DFT results

Formula  Symmetry  System  Theory  Result  measured
KBa6TiRu4O18  P-3m1  face: (0 0 1)  a learned potential, on slabs that it relaxed and DFT didn't  ⟨γ⟩_Wulff (MLIP-relaxed slabs, not DFT-relaxed) 0.74 J/m^2; surface area share of the dominant form in the equilibrium morphology (slabs relaxed by ML potential, not DFT) 47 %; Wulff shape flatness (MLIP-relaxed slabs, no DFT relaxation) 1.96; elongation of the equilibrium crystal shape from slabs relaxed with a machine-learned potential rather than DFT 1; Wulff particle sphericity Ψ (surface slabs relaxed by a machine-learning force field, not DFT) 0.83; Wulff area fraction of {001} from slabs relaxed with a machine-learned potential and not with DFT 47 %  -
RhHg2 (211)  P4/mmm  -  r2SCAN+rVV10  specific surface energy 1.3 J/m^2  -
Zr5Ge3  I4/mcm  -  r2SCAN  mean atomic volume 20 Å³ per atom  -
Sr4TaO6  R-3c  -  r2SCAN  crystal density 6.15 g/cm^3; cohesive energy of the solid 5.92 eV atom⁻¹  -
Fe2NiAl3  Pmmm  neutral Fe vacancy, Fe-rich  r2SCAN  defect formation energy 0.7 eV  -
Mg2CoGa2  I4/mmm  -  r2SCAN  E_f -0.1 eV atom⁻¹  -
PaCu2As2  C2/m  -  r2SCAN+rVV10  total magnetic moment per atom 0.2 μB/atom  -
Cd2HfO4  P4122  -  r2SCAN  incompressibility 142 GPa  -
BiAsO3  P2_1/c  -  r2SCAN+D4  E_f -1.3 eV atom⁻¹  -
alpha-Bi2O2(SeO3)  Aem2  -  r2SCAN+rVV10  mean atomic volume 16 Å³ per atom  volume = 15.91 Å³/atom (293 K, diffraction)
LiNbO2  P-6m2  -  r2SCAN  modulus of rigidity (G) 90 GPa; Young's modulus (Y) 228 GPa  -
Ti4N5  Cmcm  -  PBEsol  modulus of rigidity (G) 161 GPa; Young's modulus (Y) 396 GPa  -
LiInAlSbO6  Pna2_1  -  r2SCAN+rVV10  crystal density 5.52 g/cm^3; cohesive energy of the solid 5.00 eV atom⁻¹  -
Au2InGe3As (001)  Pmma  sites: 1  RPA, on RPBE's structures  ΔE_ads of OH at the RPA level 0.99 eV  -
Tb5Ag2Sb  Pna21  (211) surface  r2SCAN+rVV10  specific surface energy 1.3 J/m^2  -
AcTaO4  I41/a  (114) surface  r2SCAN  specific surface energy 1.0 J/m^2  -